DFT results

| crystal | symmetry | observed | method | volume per atom [Å³/atom] |
|---|---|---|---|---|
| BaHfP₂ | #166 | - | r²SCAN | 24.6 |
| La₂Pd₂Sn | #127 | - | PBE | 25.1 |
| Cs₃BiF₆ | #148 | - | r²SCAN | 27.1 |
| La2Ir2Zn | C2/c | - | r²SCAN | 22.2 |
| CsTaF₆ | #148 | - | r²SCAN | 18.1 |
| LuNiAs | P63/mmc | - | r²SCAN | 17.1 |
| HfNi₂CuBe₂ | #65 | - | r²SCAN | 11.5 |
| BaMn(BO₃)₂ | #148 | - | r²SCAN | 11.7 |
| Pt₅AgP | #123 | - | r²SCAN | 15.5 |
| GaOCl | #58 | - | rev-vdW-DF2 | 18.8 |
| Mn2FeReO6 | P21/c | - | r²SCAN+U | 10.8 |
| CsVO2F2 | Amm2 | - | r²SCAN | 16.0 |
| Mn₅Ga₂O₈ | #82 | - | r²SCAN+U | 13.3 |
| RbTaSe₃ | #36 | - | HSEsol | 28.4 |
| LuVF₆ | #74 | - | r²SCAN+U | 20.6 |
| TlCoPt3O8 | R-3m | - | r²SCAN+rVV10 | 15.5 |
| Ta5Cu3Si4 | Cm | - | PBE | 15.2 |
| Cs₃LaBi₂ | #72 | - | r²SCAN | 56.9 |
| CsK(ClO₄)₂ | #166 | - | HSE06 | 18.2 |
| Cs₄Ni₃IrO₈ | #12 | - | r²SCAN | 20.4 |
| SrY2TiO6 | P21 | - | r²SCAN | 13.0 |
| tetragonal Sr₂NiMoO₆ | - | volume = 12.16 Å³/atom (diffraction) | r²SCAN+rVV10 | 12.0 |
| Eu₄I₅Br₃ | #6 | - | r²SCAN+rVV10 | 33.1 |
| CoPtO₃ | #43 | - | r²SCAN+U | 11.8 |